DFT results

1. quaternary Heusler SnCoRhMn(110), 4.3 Å thick film: HSE06 hybrid DFT computed energy gap 0.00 eV
2. hcp elemental tin (P6₃/mmc): HSE03+SOC computed energy gap 0.00 eV; vs experiment: Sn (α): band gap = 0.0 eV (300 K, direct)
3. B₄PAsBiSb (Pm): HSE06 hybrid DFT computed energy gap 0.85 eV
4. MoTa₂Ti₆(0001) (P-3), 11.2 Å thick film: HSE06 hybrid DFT computed energy gap 0.00 eV
5. HgZn₅S₆ (P1): rVV10 computed energy gap 0.86 eV
6. α-iron disilicide(101), 4.8 Å thick film: SG4 computed energy gap 0.00 eV; vs experiment: bulk FeSi2 (β, orthorhombic, Cmce): band gap = 0.87 eV (298 K, direct)
7. Ta₅Sb₄ (I4/m): HISS computed energy gap 0.00 eV
8. BiIn₂Sr, thin (100)-oriented layer, ~10 Å thick, indexed on the ordered crystal's axes, outermost In replaced by Ga: HSE06 hybrid DFT computed energy gap 0.00 eV
9. CoIr₆Ru₅(001) (Immm), 17.0 Å thick film: r2SCAN meta-GGA computed energy gap 0.00 eV
10. GaCuSTe(010) (Cc), 12.0 Å thick film: HSE06 hybrid DFT computed energy gap 2.25 eV
11. BaAg2SiS2Te2 (C2): HSE12s computed energy gap 1.61 eV
12. La₂GeS₅(100) (Pbam), 3.9 Å thick film: HSE12 computed energy gap 1.75 eV
13. zinc-blende scandium(III) nitride: HSE06 hybrid DFT computed energy gap 3.63 eV; vs experiment: ScN (Fm-3m): band gap = 0.9 eV
14. CoSb2-type rhodium diphosphide(100), 5.3 Å thick film: r2SCAN meta-GGA computed energy gap 0.00 eV; vs experiment: bulk RhP2 (P21/c): optical gap = 1.0 eV (300 K, direct, approximate)
15. Mo₂Ti, thin (110)-oriented layer, t ≈ 11 Å, outermost Ti atoms replaced with Al: HSE06 hybrid DFT computed energy gap 0.00 eV
16. InZnZr₂, thin (100)-oriented layer, film thickness ca. 11 Å, Miller indices {110} in the underlying tetragonal lattice, Ga substitution at the outermost In positions: GGA-PBEsol computed energy gap 0.00 eV
17. B₄CO₄(110) (I-4), 4.0 Å thick film: r2SCAN meta-GGA computed energy gap 4.21 eV
18. Cu₄AgPt₂Ni (Pmm2): HSE06 hybrid DFT computed energy gap 0.00 eV
19. AlCuPtMn, thin (110)-oriented layer, t ≈ 11 Å, outermost Al atoms replaced with In: HSE06 hybrid DFT computed energy gap 0.00 eV
20. CuSn2 (Pnma), (001) surface, 5.9 Å film: GGA-PBEsol computed energy gap 0.00 eV
21. ZrTiAg (P4/nmm), (101) surface, 9.7 Å film: HSE06 hybrid DFT computed energy gap 0.00 eV
22. tellurium(IV) oxide(010) (Ima2), 13.1 Å thick film: HISS computed energy gap 4.38 eV; vs experiment: bulk TeO2 (α, P41212): optical gap = 3.75 eV
23. PbSnO3 (I4/mcm): GGA-PBEsol computed energy gap 1.65 eV; vs experiment: PbSnO3 (Fd-3m): band gap = 2.8 eV (powder, UV-vis diffuse reflectance)
24. Al₂NiPd₃Zr₂(11-20) (P3m1), 6.3 Å thick film: r2SCAN+rVV10 computed energy gap 0.00 eV